Calculated properties

## double perovskite Sr<sub>2</sub>MgWO<sub>6</sub> (I4/m)
DD-r2SCANH with spin-orbit coupling results
excess of the least direct gap over the band gap by DD-r2SCANH: 0.02 eV

## ZnCo<sub>2</sub>O<sub>3</sub> (Cc)
r2SCAN results
net magnetic moment: 0.00 μB per atom

## LiCaBi (Pnma)
HSE06 results
net magnetic moment: 0.00 μB per atom

## La<sub>2</sub>CuSbS<sub>5</sub> (Ima2)
PBE results
volume: 21.7 Å³ per atom

## elpasolite K<sub>2</sub>NaCrF<sub>6</sub>
HSE06 results
computed least direct gap: 5.99 eV

## CsSbF6 (P63mc)
HSE06 results
volume: 26.3 Å³ per atom
expt.: CsSbF6 (R-3): volume = 18.62 Å³/atom (diffraction)

## ordered In<sub>0.5</sub>Ga<sub>0.5</sub>S (I4/mcm)
r2SCAN+rVV10 results
formation energy: -0.46 eV per atom

## V<sub>3</sub>OF<sub>5</sub> (Pmn2<sub>1</sub>)
r2SCAN results
remark: the magnetic order is undecided
net magnetic moment: 0.89 μB per atom

## RhSb<sub>2</sub> (P2<sub>1</sub>/c)
PBE results
formation energy: -0.45 eV per atom

## PtGe<sub>2</sub> (Pa-3)
PBE results
formation energy: -0.26 eV per atom

## Pb2CdF6 (Immm)
HSE06 results
volume: 16.1 Å³ per atom

## AgCuI<sub>2</sub> (I-42d)
r2SCAN+rVV10 results
volume: 30.4 Å³ per atom